DFT results

Formula & Space group & System & measured & Theory & Result \\
\hline
RbMgI3 & P63/mmc & - & - & r²SCAN+rVV10 & average volume per atom 39.1 Å^3/atom \\
SrS3 & Aea2 & - & - & diffusion Monte Carlo on cohesion (with LDA's fixed nodes) & DMC cohesive energy 3.79 eV atom⁻¹ \\
tetragonal germanium disulfide & #122 & - & GeS2 (phase not stated): cohesive energy 3.63 eV per atom (heats of formation) & diffusion Monte Carlo on cohesion (with LDA's fixed nodes) & DMC cohesive energy 3.70 eV atom⁻¹ \\
Cd5TeS4 & #119 & - & - & derived from G0W0 from HSE06 & G0W0 correction to the HSE06 band gap 0.51 eV \\
Ba3VO6 & #2 & - & - & r2SCAN & largest atom-resolved magnetic moment 0.85 μB; saturation magnetisation μ_0M_s 0.04 T; absolute spin polarisation at the Fermi level 14 % \\
Ca3Si2As4 & #14 & - & - & diffusion Monte Carlo on cohesion (with LDA's fixed nodes) & DMC cohesive energy 3.89 eV atom⁻¹ \\
ZnIrF6 & #148 & - & - & HSE06 & theoretical E_gap 2.10 eV \\
ErMg3Ni8 & R3m & (0001) surface, no spin & - & r2SCAN & surface energy γ 1.77 J/m² \\
PdCr2O6 & #58 & - & - & r2SCAN & average volume per atom 10.2 Å^3/atom \\
SrCaSi & #62 & - & - & r²SCAN+rVV10 & theoretical E_gap 0.66 eV \\
BaCd2Cl6 & #162 & - & - & r²SCAN+rVV10 & ρ_calc 3.65 g/cm³; ΔE vs. competing phases 42 meV per atom; E_coh 3.34 eV atom⁻¹ \\
K3AlF6 & Fm-3m & - & K3AlF6 (I41/a): formation enthalpy -3330 kJ/mol (298 K, thermochemical tables) & r²SCAN+rVV10 & formation energy -3.47 eV atom⁻¹ \\
Na4Sn3S8 & #15 & - & - & r²SCAN+rVV10 & B0 33 GPa \\
HfTi3N4 & #65 & - & - & r2SCAN & average volume per atom 10.1 Å^3/atom \\
L21 Ni2MnSb & - & - & - & r2SCAN & B0 149 GPa \\
NaPrTe2 & R-3m & - & - & r²SCAN+rVV10 & elastic shear modulus 19.7 GPa; elastic modulus 48.9 GPa \\
Ba13Nb14O42 & #2 & - & - & HSE06 & average volume per atom 13.7 Å^3/atom \\
Zn4TeSe3 & #121 & - & - & r2SCAN & B0 61 GPa \\
zinc sulfate & #82 & - & - & r2SCAN & B0 19 GPa \\
CsLaCdTe3 & #63 & - & volume 39.28 Å³/atom (293 K, diffraction) & r2SCAN & average volume per atom 41.0 Å^3/atom \\
WO(PO4) & C2/c & - & - & the RPA on the spins' coupling (on r²SCAN+U's orbitals) & energy of antiparallel relative to parallel spins in the random phase approximation -11 meV per magnetic atom \\
Na2SiP2 & #72 & - & - & r²SCAN+rVV10 & net spin moment 0.00 Bohr magnetons per atom \\
tau-manganese aluminum & #123 & double counting: fixed, bands: r2scan, kelvin: 600 & - & r²SCAN+DMFT at 600 K with a fixed double counting & proportion of states on the magnetic ions at the poorer edge of the DMFT band gap, defined as 0 if the gap is absent or set by a broad band 0.00 %; average long-lived magnetic moment of the Mn atoms from DMFT 2.36 μB \\
Ba2SiSe3S & #11 & - & - & r²SCAN+rVV10 & net spin moment 0.00 Bohr magnetons per atom \\